DFT results

DFT (PBE) predicts that epsilon-dititanium nitride (-0.8% biaxial strain in the (001) plane) has a volume per atom of 12 Å3/atom. Experiment gives unstrained Ti2N (P42/mnm) a volume of 12.37 Å³/atom (diffraction). DFT (r2SCAN) gives Cd4HfSnO8 (P2/m) a shortest Cd–neighbor distance in the first coordination shell of 2.250 Å and a longest Cd bond length in the first coordination shell of 2.586 Å. DFT (PBE) predicts that ScBa₂NbO₆ (P4/mmm) (remark: doubtful) has a hole conductivity effective mass (directional harmonic mean) of 1.660 m₀. revPBE gives BaFe₂PbO₆ (P4/mmm) (remark: doubtful: it includes the strain energy of another functional's geometry) a ΔH_f of -1.3 eV per atom.